At the HSE06 level, SiC (space group P42/mnm, tetragonal) shows an average volume per atom of 10.7 Å³ per atom. In the lab, SiC (R3m) shows a volume of 10.36 Å³/atom (diffraction).
According to r2SCAN, Cs2PbSi (space group I41cd, tetragonal) has a magnetic moment of 0.00 μB per atom.
According to r2SCAN+rVV10, with independent particles, In4BiTe2 (space group I41/amd, tetragonal) has an Im(ñ) of the film at 193 nm of 1.79 and an index of refraction of the film at 193 nm of 0.82.
At the r2SCAN level, the (211) facet of Tl2WO3(TeO3) (space group P213, cubic) (remark: perhaps lowered by a distortion) shows a surface formation energy of 0.29 J m⁻².